According to PBEsol, RbZn4As3 (P4/mmm) (-0.8% uniaxial strain along [110]) has a V/N of 21.7 Å3/atom. As measured, unstrained RbZn4As3 (P4/mmm) has a volume of 22.52 Å³/atom (200 K, diffraction). At the LDA level, NbAs (I4_1md, #109) ((110) plane strained biaxially by +2%) shows an E_strain of 16.71 meV per atom and a half-trace of the in-plane stress tensor (compression negative) of 7.522 GPa. According to PBE+D3(BJ), SnCsClI2 (Pmmm, #47) has a me* of 0.79 m0. According to GW (G0W0 from PBEsol), 3R-MoS2 (R3m) (+1% biaxial strain in the (0001) plane) has a calculated Eg (direct) of 2.159 eV. At the LDA level, AlGaInP3 (P3m1, #156) (applied [1-100]–[0001] shear of +2.4%) shows a calculated Eg (direct) of 0.997 eV. At the PBE level, ZrTi2VN4 (P2/m, #10) ((010) plane strained biaxially by +1%) shows a DOS near EF (about ±0.2 eV) of 0.398 states/eV per atom, a spin polarization around the Fermi energy of -6.13 % and a largest single-site spin moment (m_max) of 1.383 μB. At the AM05 level, W2B (I4/mcm, #140) ((001) plane strained biaxially by -3%) shows a DOS near EF (about ±0.2 eV) of 0.555 states/eV per atom. According to r²SCAN, Nb2CIn MAX phase has a V/N of 15.8 Å3/atom. According to MACE-MPA-0+D3(BJ) (machine-learned potential), wurtzite CdTe (P6_3mc, #186) (-1.5% uniaxial strain parallel to [0001]) has an E_strain of 1.221 meV per atom and an applied uniaxial stress (σ > 0 for tension) of -0.732 GPa. At the PBE+U level, AgCo2P2O8 (P2_1/c, #14) shows a ΔHf of -2.00 eV per atom. According to MACE-MPA-0 (machine-learned potential), ScLaO3 (C2/m, #12) (remark: without LO-TO splitting) has a maximum zone-center phonon frequency (no LO-TO splitting) of 566 cm^-1. According to LDA, MgCaF4 (Cmmm, #65) (+3.6% uniaxial strain parallel to [100]) has a V/N of 13.2 Å3/atom.